r2SCAN predicts that Th3SnC (space group Pm-3m) has an average volume per atom of 26 Å^3/atom.
r2SCAN predicts that Zn3MoN4 (space group Pmn21) has an average volume per atom of 12 Å^3/atom. When it is measured, the volume is 12.33 Å³/atom (295 K, diffraction).
r2SCAN+rVV10 predicts that rhombohedral CaCdCl4 (space group R-3m, #166) has an average volume per atom of 26 Å^3/atom.
r2SCAN predicts that orthorhombic RaBaPt2 (space group Amm2, #38) has an average volume per atom of 31 Å^3/atom.
optB86b-vdW gives rhombohedral YBrF (space group R-3m, #166) an average volume per atom of 22 Å^3/atom.
PBEsol predicts that BiTh2N2 (space group I4/mmm) has an average volume per atom of 23 Å^3/atom. In experiments on it, the volume is 22.62 Å³/atom (diffraction).
r2SCAN+rVV10 predicts that Ca4SbBr5 (space group C2/m) has an average volume per atom of 33 Å^3/atom.
r2SCAN+rVV10 gives rhombohedral GST (space group R-3m, #166) an average volume per atom of 30 Å^3/atom.